Computed values

| compound | symmetry | system | functional | remark | result | experiment |
|---|---|---|---|---|---|---|
| niobium sulfide NbS2 | - | nanosheet | PBEsol | - | ⟨dNN⟩ 2.460 angstrom; thickness between the outermost atoms 3.114 angstrom; lattice constant a 3.300 angstrom; average of the 6 shortest interatomic distances from the Nb site 2.460 angstrom | - |
| tetragonal yttrium aluminum nitride YAlN2 | P-4m2 | - | MS2 | - | electron effective mass m* 0.28 mₑ | - |
| trigonal indium gallium selenide In3GaSe4 | P3m1 | [11-20] axis strained uniaxially by +2% | HSE06@PBE | - | theoretical Eg (direct) 0.795 eV | - |
| Mg3Cd3Zn2S8 | C2/m | at 1.5 GPa | PBE | - | theoretical Eg (direct) 1.037 eV | - |
| monoclinic Si | C2/m | [100] axis strained uniaxially by +3.6% | PBEsol | - | lattice constant a 14.30 angstrom; unit cell dimension b 3.828 angstrom; unit-cell edge length c 6.265 angstrom; D_calc 2.194 g/cm3; ⟨dNN⟩ 2.343 angstrom; shortest bond length from Si to its first coordination sphere 2.310 angstrom | unstrained Si (phase not stated): density 2.33 g/cm³ (77 K) |
| monoclinic Hg-Pb-Sn compound HgPb2Sn | Cm | - | PBE | - | density of states at the Fermi energy 0.495 states/eV per atom; average band velocity magnitude at EF 10.38 10⁵ m/s | - |
| tetragonal cobalt nickel silicide CoNiSi4 | P4/mmm | (001)-plane biaxial strain: +3% | PBEsol | - | density of states within about 0.2 eV of the Fermi energy 0.179 states/eV per atom; mean biaxial stress (tension positive) 6.736 GPa | - |
| tetragonal tungsten molybdenum oxide WMoO6 | P4/mmm | - | SevenNet-0 (machine-learned potential) | - | C44 57.03 GPa; νH 0.282; polycrystalline P-wave velocity 8.157 km s⁻¹; polycrystalline transverse sound velocity 4.493 km s⁻¹; Debye temperature derived from elastic moduli 613.6 K | - |
| orthorhombic barium tin titanium oxide Ba2SnTiO6 | Pmm2 | - | PBE | without LO-TO splitting | maximum zone-center phonon frequency (no LO-TO splitting) 648 cm-1 | - |
| PtPdSi2 | Pmn21 | - | LDA | - | formation energy per atom -0.69 eV/atom | - |
| WTe2 | R3m | - | rVV10 | - | theoretical energy gap 0.85 eV | WTe2 (6-layer polytype, Pmn21): band gap 0.03 eV (film, doped, 2 layers, 10 K, ARPES) |
| rhombohedral Mg2PBr | R3m | same cell size and shape as Mg2PI | vdW-DF-cx | - | VRH shear modulus G 7.10 GPa; E_VRH 17.64 GPa; C11 53.98 GPa; C12 26.90 GPa; C13 2.42 GPa | - |
| trigonal BAl5N5P | P3m1 | +2.4% [0001] uniaxial strain, lateral dimensions fixed | HSE06@PBE | - | theoretical Eg (direct) 2.123 eV | - |
| Al2SeS | - | sheet | PBE | doubtful | E_vac − E_VBM 6.04 eV | - |
| rhombohedral silver tantalum niobium oxide Ag2TaNbO6 | R3 | - | SevenNet-0 (machine-learned potential) | without LO-TO splitting | maximum zone-center phonon frequency (no LO-TO splitting) 889 cm-1 | - |
| hexagonal SiC | P-6m2 | - | r2SCAN | doubtful: it includes the strain energy of another functional's geometry | ΔE relative to R3m 1479 meV per atom | - |
| hexagonal tantalum selenide TaSe2 | P6_3/mmc | - | PBE+D3(BJ) | - | volume 21.5 Å3/atom | volume 21.58 Å³/atom (diffraction) |
| orthorhombic potassium aluminum ruthenium oxide KAlRu2O6 | Imm2 | +1% biaxial strain parallel to (001), zero out-of-plane strain | r2SCAN | - | strain energy per atom 2.462 meV per atom; mean biaxial stress (tension positive) 4.043 GPa | - |
| Si2GeSn | R3m | - | SCAN | doubtful: it includes the strain energy of another functional's geometry | formation energy per atom 0.15 eV/atom | - |
| Pd2RuNiGe2 | P-6m2 | - | LDA | - | density of states within about 0.2 eV of the Fermi energy 0.566 states/eV per atom | - |
| tetragonal thallium rhenium sulfide TlReS4 | I4_1/amd | at 2 GPa | PBE | - | volume 28.4 Å3/atom | - |
| orthorhombic Sn2GeSiO8 | Cmmm | - | PBEsol | - | maximum first-shell bond length around germanium 1.962 angstrom | - |
| tetragonal GeSiO4 | I-4 | +1.5% biaxial strain parallel to (110), zero out-of-plane strain | PET-OMat-S (machine-learned potential) | - | strain energy per atom 1.978 meV per atom; mean biaxial stress (tension positive) 1.244 GPa | - |
| monoclinic tantalum vanadium selenide TaVSe5 | Pm | - | PBE | - | average distance from the Se site to the atoms in its nearest-neighbour shell 2.513 angstrom | - |
| orthorhombic copper cobalt tin sulfide Cu2CoSnS4 | Fmm2 | [001] axis strained uniaxially by +1% | PBEsol | - | maximum first-shell bond length around cobalt 2.213 angstrom; average lateral strain -0.376 % | - |
| cubic Co | Fd-3m | - | PBEsol | - | net spin moment 1.69 μB per atom | Co (P63/mmc): saturation moment per atom 1.73 μB (bulk value) |
| tetragonal La-Mn-Ga compound LaMnGa2 | P4/mmm | - | MACE-MPA-0 (machine-learned potential) | - | VRH shear modulus G 23.96 GPa; E_VRH 64.57 GPa; C11 76.37 GPa; C12 62.45 GPa; C13 60.19 GPa; C33 135.2 GPa | - |
| cubic Rb-Bi compound Rb3Bi | Fm-3m | at 2 GPa | PBEsol | - | electron effective mass m* 0.09 mₑ | - |
| trigonal indium gallium arsenide InGaAs2 | P3m1 | - | PBE | - | K0 53 GPa | - |
| rhombohedral HfSi2N4 | R3m | - | PBEsol | - | volume 10.2 Å3/atom | - |
| monoclinic gallium indium oxide GaIn3O6 | Pm | [100] axis strained uniaxially by +1% | PET-OMat-S (machine-learned potential) | - | volume 13.0 Å3/atom | - |
| filled skutterudite LaFe4P12 | - | - | WC | doubtful | density of states within about 0.4 eV of the Fermi energy 0.292 states/eV per atom | - |